First-principles data

| crystal | symmetry | system | theory | remark | result | measured |
|---|---|---|---|---|---|---|
| monoclinic Cd3Ag2Y2 | C2/m | - | DFT-r2SCAN | - | density of states N(E) averaged over approximately EF ± 0.2 eV 0.594 states/eV per atom | - |
| tetragonal Ba2AsH | P4/nmm | - | DFT-PBEsol | - | average electron effective mass 0.22 m0 | - |
| triclinic Mo2O2ICl7 | P1 | at p = 1 GPa | DFT-HSE06 | - | calculated E_gap 1.21 eV | - |
| Sr2GeO2S2 | C2/m | - | DFT-PBEsol | doubtful | average electron effective mass 0.66 m0 | - |
| tetragonal Al3Co2Fe2Si | P4/mmm | P4/mmm ordering, 17% unlike pairs | DFT-r2SCAN | doubtful | magnetic moment 0.02 μB per atom | - |
| Cu3Pb3Se5Te | P3m1 | on the lattice of Sn3Pb3Se5Te | DFT-r2SCAN | - | density of states N(E) averaged over approximately EF ± 0.4 eV 0.572 states/eV per atom | - |
| Ag2Co5Cu | Cmmm | - | DFT-r2SCAN | - | magnetic moment 1.18 μB per atom | - |
| cubic Au4AgCu3Hf4Mg4 | P-43m | - | DFT-HSE06 | - | calculated E_gap 0.00 eV | - |
| InAlPSb | P3m1 | - | DFT-r2SCAN | - | ΔHf -0.33 eV/atom | - |
| tetragonal Ga2Au2Sr | P4/nmm | at p = 1 GPa | DFT-PBEsol | - | calculated E_gap 0.00 eV | - |
| tetragonal VIn2Cl5Br | I4mm | - | DFT-PBEsol | - | volume 24.9 Å^3/atom | - |
| orthorhombic AlGa3PAs3 | Pmm2 | ε = +3% along [100], all other strain components zero | r²SCANh | - | calculated E_gap 1.74 eV | - |
| Ba5As2OSe | P4/mmm | on the lattice of Ba5Sb2OSe | RS-DDH | - | calculated smallest valence-to-conduction band gap at the same k-point 1.293 eV | - |
| tetragonal Pt5ScSb | P4/mmm | - | LAK | doubtful: it includes the strain energy of another functional's geometry | ΔHf -0.80 eV/atom | - |
| rhombohedral CH6BF4N3 | R3m | at p = 2 GPa | HSE06+D3 | - | calculated E_gap 7.39 eV | CH6BF4N3 (R3m) at ambient pressure: optical gap 6.42 eV (UV transmission cut-off edge) |
| TaTiCo3Cu | R3m | +1.6% uniaxial strain along [0001] | r²SCAN+SOC | - | density of states N(E) averaged over approximately EF ± 0.2 eV 1.215 states/eV per atom; E(ε) − E(0) 3.215 meV/atom; uniaxial stress (tension positive) 4.887 GPa | - |
| rhombohedral NbKO3 | - | - | r²SCAN+D3(BJ)-ATM | - | calculated smallest valence-to-conduction band gap at the same k-point 3.599 eV | - |
| tetragonal CdZnK6H10 | I-42m | biaxial ε∥ = +1%, (001) plane | DFT-r2SCAN | - | calculated E_gap 4.07 eV | - |
| tetragonal SnZrBa2O6 | P4/mmm | - | DFT-HSE06 | doubtful | orientationally averaged effective hole mass (harmonic average) 1.133 m0 | - |
| monoclinic AlScY2N4 | C2/m | uniaxially strained by -1% along [010] | DFT (LDA) | - | E(ε) − E(0) 1.118 meV/atom; uniaxial stress (tension positive) -3.064 GPa | - |
| Nb2Co3Al | P4/mmm | - | DFT-r2SCAN | - | density of states N(E) averaged over approximately EF ± 0.2 eV 0.814 states/eV per atom | - |
| Cd3STe2 | Imm2 | -3% biaxial strain in the (001) plane, other dimensions held | Stillinger-Weber (force field) | - | E(ε) − E(0) 18.39 meV/atom; average in-plane stress (tensile positive) -3.378 GPa | - |
| TiSCl | C2/m | - | r²SCAN+rVV10 | - | Voigt–Reuss–Hill shear modulus 19.47 GPa; Hill Young's modulus EH 49.08 GPa; Voigt-Reuss-Hill Poisson ratio ν_VRH 0.261 | - |
| triclinic UBa2Na2O2S4 | P-1 | - | DFT-r2SCAN | - | longest Na–X distance (X = first-shell neighbor) 2.392 Å | - |
| Mn2Fe2PtNi3 | I4mm | - | DFT-PBEsol | - | C13 162.1 GPa; C33 348.8 GPa; C44 150.2 GPa; max. atomic spin moment ms 2.593 μ_B; Voigt-Reuss-Hill Poisson ratio ν_VRH 0.268; longitudinal sound speed in the polycrystalline material 5.732 km/s | - |
| monoclinic Bi2STe2 | P2/m | - | r²SCAN+D3(BJ) | - | average distance from the Bi site to its 6 nearest neighbors 3.072 Å | - |
| cubic perovskite NbSrO3 | Pm-3m | biaxial ε∥ = +1%, (001) plane | MACE-MPA-0 (machine-learned potential) | - | E(ε) − E(0) 3.043 meV/atom; average in-plane stress (tensile positive) 3.508 GPa | - |
| rhombohedral GaAlCdPtSc4 | R3m | - | DFT-PBEsol | - | density of states N(E) averaged over approximately EF ± 0.2 eV 0.560 states/eV per atom | - |
| tetragonal RuZr2Ge2 | P4/mbm | - | r²SCAN+SOC | - | density of states N(E) averaged over approximately EF ± 0.2 eV 0.307 states/eV per atom | - |
| orthorhombic Pd4Ru3La2 | Fmmm | - | DFT-PBEsol | - | ΔHf -0.30 eV/atom | - |
| monoclinic Te2SeSO8 | Cm | ε = -2.4% along [100], all other strain components zero | GLLB-SC | - | calculated smallest valence-to-conduction band gap at the same k-point 5.118 eV | - |
| orthorhombic CuCoBa2N2 | Pmmm | - | PBEsol+DMFT | - | maximum PM-phase persistent d-shell moment 1.762 μ_B; maximum equal-time d-shell moment 2.009 μ_B | - |